Computed values

r²SCAN+D4 predicts that La2Bi4O6Te3 in C2/m has a theoretical energy band gap of 1.21 eV.

In the lab, SrSeO3 (phase not stated) shows a formation enthalpy of -1051.8 kJ/mol (298.15 K, reaction calorimetry). r2SCAN predicts that strontium selenite in Pnma has an E_form of -2.05 eV/atom.

r²SCANh predicts that LiTlO2 in Pmc2_1 has a theoretical Eg (direct) of 1.57 eV and a ρ_calc of 7.59 g cm⁻³.

r2SCAN predicts that Ni3Cu in R-3m has a net magnetic moment μ of 0.44 Bohr magnetons per atom.

r²SCAN+U fit to orders, Monte Carlo gives KNiCoF6 in Pmmm a Néel temperature from energy mapping of 359 K.

r2SCAN gives Li2SiTeO6 in R3 an E_form of -2.05 eV/atom.

r²SCAN+rVV10 gives BaCu2Te2 in Pnma a volume of 25.3 Å3/atom.

r²SCAN+U predicts that Fe3O(BO3)2 in P-1 has a theoretical Eg (direct) of 1.65 eV.

r2SCAN predicts that BaCr2P2 in I4/mmm has a volume of 20.6 Å3/atom.

HSE06 gives DyLuS3 in R32 (remark: 4f levels left out) a theoretical energy band gap of 3.29 eV.

Experiment gives Li2BaSi (Pmmn) a volume of 25.00 Å³/atom (diffraction). r²SCANh predicts that Li2BaSi in R-3m has a volume of 24.4 Å3/atom.

HSE06 gives Tl4WO5 in I-4 a theoretical energy band gap of 2.67 eV.

r2SCAN gives Al3AsP2 in Cmc2_1 a ρ_calc of 2.84 g cm⁻³, an energy above the convex hull of competing phases of 7 meV atom⁻¹ and a cohesive energy Ec of 4.11 eV/atom.

r2SCAN gives Be6B2O9 in P2_1 an E_form of -2.82 eV/atom.

PBE gives VFe5Ga2 in I4_1/amd a volume of 11.6 Å3/atom.

HSE06 gives CaMn2P2 in P-3m1 a theoretical Eg (direct) of 2.06 eV.

r²SCAN+rVV10 predicts that HgAu2Se2 in C2/c has a first-step O2 uptake by mass of 3.5 %.

r2SCAN predicts that RbTiMo2O8 in P-3m1 has a ρ_calc of 3.57 g cm⁻³, an energy above the convex hull of competing phases of 49 meV atom⁻¹ and a cohesive energy Ec of 5.72 eV/atom.

r2SCAN predicts that Rb2AgH3 in P2_1/c has a volume of 23.2 Å3/atom.

DD-r²SCANH gives κ-alumina a DD-r²SCANH Eg(min. direct) − Eg(fundamental) of 0.00 eV.

r²SCAN+rVV10 gives TaTc in Pm-3m a net magnetic moment μ of 0.00 Bohr magnetons per atom.

r²SCAN+rVV10 gives LiAuTe4 in P2/c an elastic shear modulus of 14 GPa and a Young modulus of 35 GPa.

r²SCAN+rVV10 gives Li2FeTe2 in Ibam an E_form of -0.69 eV/atom.

r²SCAN+U predicts that CrVW2O8 in Cmmm has a net magnetic moment μ of 0.58 Bohr magnetons per atom.

r²SCAN+U predicts that Co5Al3O12 in Pc has an elastic shear modulus of 168 GPa and a Young modulus of 417 GPa.

r²SCAN+rVV10 predicts that Tl2HgO2 in C2/m has an energy above the convex hull of competing phases of -4 meV atom⁻¹.

r²SCAN0 predicts that Ga2(SO4)F4 in I222 has a theoretical energy band gap of 7.31 eV.

When HgIBr (alloy, Cmc21) is measured, the band gap is 2.7 eV (approximate absorption edge from UV-vis diffuse reflectance). HSE06 gives HgIBr in Pmmn a theoretical Eg (direct) of 1.98 eV.

r2SCAN predicts that W6Ni16Si7 in Fm-3m has a ρ_calc of 11.09 g cm⁻³, an energy above the convex hull of competing phases of 31 meV atom⁻¹, a cohesive energy Ec of 5.71 eV/atom and a total density of states (TDOS) at EF of 0.65 per eV per atom.

r²SCANh gives Sr3SnTeS7 in P63 a theoretical Eg (direct) of 3.57 eV, a bandgap calculated with spin–orbit coupling (SOC) of 3.43 eV, a ρ_calc of 3.53 g cm⁻³ and an energy above the convex hull of competing phases of 32 meV atom⁻¹.

HSE06 predicts that Mg3SiS4Br2 in Pnma has a theoretical Eg (direct) of 4.65 eV.

r²SCAN+U predicts that Sr2MnTcO6 in P-3m1 has a theoretical energy band gap of 1.00 eV.